Computed values

Calculations on Ca2Ge3O8 (C2/m) with a hybrid's calculation of manganese's light (HSE06 ΔSCF on r²SCAN+U's structure, scaled to measurement) yield a luminescence energy of divalent manganese of 2.103 eV.
Calculations on barium metasilicate (BaSiO3) (R-3m) with hybrid DFT (HSE06) yield a theoretical energy band gap of 5.3 eV.
With r²SCAN+rVV10, we obtain for the (102) surface of HgAg2SiTe4 (I-42m) a specific surface energy of 0.4 J/m².
With DFT (r2SCAN), we obtain for the (110) surface of Ti2PbO6 (C2/m) a specific surface energy of 0.9 J/m².